Compound & Space group & Case & lab value & Theory & Result \\
\hline
monoclinic aluminum orthoniobate & C2/m & - & a = 12.156, b = 3.735, c = 6.489 Å (X-ray powder diffraction, on the paper's own axes) & hybrid DFT (HSE06) & length of lattice vector a 12.11 Å; unit-cell edge length b 3.761 Å; unit-cell parameter c 6.456 Å; crystal density 4.361 g/cm^3; average nearest-neighbor distance ⟨d$_{NN}$⟩ 1.854 Å; cell angle beta (conventional cell) 107.7 ° \\
Ga2TaNbO8 & Cmmm & at 6 GPa & - & DFT (r2SCAN) & length of lattice vector a 6.431 Å; unit-cell edge length b 6.573 Å; unit-cell parameter c 6.039 Å; crystal density 7.042 g/cm^3; average nearest-neighbor distance ⟨d$_{NN}$⟩ 1.966 Å; mean distance between the niobium site and the 6 closest atoms 1.975 Å \\
CrFCl$_2$ & Immm & - & - & rev-vdW-DF2 & length of lattice vector a 3.386 Å; unit-cell edge length b 3.850 Å; unit-cell parameter c 11.49 Å; crystal density 3.147 g/cm^3; average nearest-neighbor distance ⟨d$_{NN}$⟩ 2.132 Å \\
GaIn$_5$As$_3$Sb$_3$ & Pmm2 & +1.2% uniaxial strain along [100] & - & DFT (r2SCAN) & length of lattice vector a 4.478 Å; unit-cell edge length b 13.31 Å; unit-cell parameter c 6.225 Å; crystal density 5.522 g/cm^3; average nearest-neighbor distance ⟨d$_{NN}$⟩ 2.654 Å; minimum distance from Sb to its nearest neighbors 2.646 Å \\
L10 AuCu & P4/mmm & - & a = 2.8, c = 3.67 Å (X-ray diffraction); AuCu (tetra-auricupride, P4/mmm): density 15.03 g/cm³ & DFT (r2SCAN) & length of lattice vector a 2.837 Å; unit-cell parameter c 3.608 Å; crystal density 14.90 g/cm^3; average nearest-neighbor distance ⟨d$_{NN}$⟩ 2.698 Å; minimum distance from Cu to its nearest neighbors 2.698 Å; distance from Cu to its farthest first-shell neighbor 2.837 Å \\
La$_5$Ag$_4$Al & P4/mmm & - & - & DFT (r2SCAN) & length of lattice vector a 3.792 Å; unit-cell parameter c 19.27 Å; crystal density 6.911 g/cm^3; average nearest-neighbor distance ⟨d$_{NN}$⟩ 3.295 Å \\
NbW3Co8 & P-4m2 & - & - & DFT (r2SCAN) & length of lattice vector a 4.730 Å; unit-cell parameter c 6.703 Å; crystal density 12.35 g/cm^3; average nearest-neighbor distance ⟨d$_{NN}$⟩ 2.486 Å \\
ZrSn2S4Se2 & C2/m & +1.5% biaxial strain in the (001) plane & - & HSE06+D3 & length of lattice vector a 19.52 Å; unit-cell edge length b 3.751 Å; unit-cell parameter c 6.134 Å; crystal density 4.547 g/cm^3; average nearest-neighbor distance ⟨d$_{NN}$⟩ 2.604 Å; minimum distance from S to its nearest neighbors 2.574 Å \\